At the TM level, rhombohedral K2InBiBr6 [R3, #146] shows a V/N of 37.6 Å³/atom.

According to CHGNet 0.3.0 (machine-learned potential), rhombohedral NiGaPb2O6 [R3, #146] has an elastic stiffness coefficient c44 of 34.69 GPa, a Poisson's ratio (Hill) of 0.340, a polycrystalline longitudinal sound velocity of 3.886 km s⁻¹, a polycrystalline transverse sound velocity of 1.912 km s⁻¹ and a Debye characteristic temperature from elastic data of 276.6 K.

According to HSE06, WC-type molybdenum phosphide (biaxial ε∥ = +1%, (11-20) plane) has a calculated band gap of 0.00 eV. In experiments on unstrained MoP (P-6m2), the band gap is 0 eV (a metal, no gap).

According to r2SCAN, rhombohedral Co2Cu3 [R-3m, #166] has a formation energy from the elements of 0.05 eV per atom.

According to LDA+U, trigonal Cd5ZnSSe5 [P3m1, #156] has an effective mass of electrons of 0.05 mₑ.

According to GFN1-xTB (tight binding), orthorhombic InB4N5 [Imm2, #44] (remark: doubtful: it relaxed to a cell whose proportions differ from the given one's by over 8%) has a calculated band gap of 0.00 eV.

At the PBEsol level, orthorhombic MnCr2Co5 [Cmmm, #65] shows a bulk modulus K of 296 GPa.

At the PBEsol level, trigonal Hg2Mg4SeTe5 [P3m1, #156] (remark: without LO-TO splitting) shows an ω_max(Γ) of 297 cm-1.

At the PBEsol level, trigonal Fe2Ga3 [P-3m1, #164] shows a bulk modulus K of 123 GPa.

At the r2SCAN level, orthorhombic Sn2Pb3Si3 [Amm2, #38] (biaxial ε∥ = +0.75%, (001) plane) shows a total energy per atom referenced to zero strain of 0.779 meV per atom and an average in-plane normal stress (+ tensile, − compressive) of 0.518 GPa.

According to PET-OMat-S (machine-learned potential), orthorhombic Fe5PtNi6 [Cmmm, #65] has a V/N of 11.6 Å³/atom.

At the HSE06 level, tetragonal Ba2Ag3Se2S2 [I4/mmm, #139] shows a calculated band gap of 0.00 eV.